Simulation summary

* cubic barium stannate [Pm-3m, #221]: AM05 cell volume per atom 14 Å³/atom [measured: volume 13.87 Å³/atom (diffraction)]